Computed values

orthorhombic LiLa4AgO8 (Cmmm, orthorhombic) / LDA / formation energy: -3.00 eV/atom
tetragonal Ir2ZnGa2 (I4/mmm, tetragonal) / AM05 (remark: doubtful: it includes the strain energy of another functional's geometry) / formation energy: -0.05 eV/atom
hexagonal TaVN2 (P-6, hexagonal) / PBEsol / formation energy: -1.26 eV/atom
ScVCd (I4mm) / PBEsol / formation energy: 0.13 eV/atom
monoclinic ordered ZrSe0.5Te1.5 (Pm, monoclinic) / PBE+D3(BJ) / formation energy: -0.98 eV/atom
tetragonal Fe6GaSn (P4/mmm, tetragonal) / PBEsol / formation energy: -0.04 eV/atom
HgCoAlO4 (Imma) / PBE+U / formation energy: -1.81 eV/atom
KBiTi2O6 (Pmm2) / SevenNet-l3i5 (machine-learned potential) (remark: doubtful: it relaxed to a cell whose proportions differ from the given one's by over 8%) / formation energy: -2.47 eV/atom
AgInSb2 (P-6m2) / MACE-MPA-0 (machine-learned potential) / formation energy: 0.06 eV/atom
orthorhombic Te2Ta2S9 (Fdd2, orthorhombic) / PBEsol / formation energy: -0.37 eV/atom
tetragonal ordered Cd0.5Zn0.5SnO2 (P4mm, tetragonal) / rev-vdW-DF2 / formation energy: -1.14 eV/atom
monoclinic LiAuCo2O4 (C2/m, monoclinic) / PBEsol / formation energy: -1.11 eV/atom
rhombohedral TaMoCSi (R3m, rhombohedral) / r²SCAN / formation energy: -0.21 eV/atom
NiIn3 (P63/mmc) / PBEsol / formation energy: 0.11 eV/atom
orthorhombic CuTi (Cmcm, orthorhombic) / PET-MAD-S 1.6 (machine-learned potential) (remark: doubtful: it relaxed to a cell whose proportions differ from the given one's by over 8%) / formation energy: -0.08 eV/atom [lab value: CuTi (P4/nmm): formation enthalpy = -19.2 kJ/mol (powder, high-temperature calorimetry)]
NbMoN2Br2 (P-6m2) / optB88-vdW (remark: doubtful: it includes the strain energy of another functional's geometry) / formation energy: -0.14 eV/atom
trigonal TaNbC (P3m1, trigonal) / optB88-vdW (remark: doubtful: it includes the strain energy of another functional's geometry) / formation energy: -0.61 eV/atom
tetragonal NaAg2BN2 (I4/mmm, tetragonal) / PBEsol / formation energy: 0.13 eV/atom
rhombohedral PdAu (R-3m, rhombohedral) / PET-OMat-S (machine-learned potential) / formation energy: -0.08 eV/atom
orthorhombic TiHf2VO8 (Pmmm, orthorhombic) / r²SCAN (remark: doubtful: it includes the strain energy of another functional's geometry) / formation energy: -3.39 eV/atom
rhombohedral FeIr3Sn4 (R3, rhombohedral) / PBE (remark: not the ground state; doubtful: it includes the strain energy of another functional's geometry) / formation energy: 0.03 eV/atom
orthorhombic Sr2LaTaO6 (Pmm2, orthorhombic) / PBE (remark: doubtful: it includes the strain energy of another functional's geometry) / formation energy: -2.98 eV/atom
rhombohedral Cr4MoN5 (R-3m, rhombohedral) / MACE-MPA-0 (machine-learned potential) / formation energy: -0.35 eV/atom
TaCl4 (P4/mcc) / r²SCAN / formation energy: -1.43 eV/atom [lab value: TaCl4 (phase not stated): formation enthalpy = -167.7 kcal/mol (298 K)]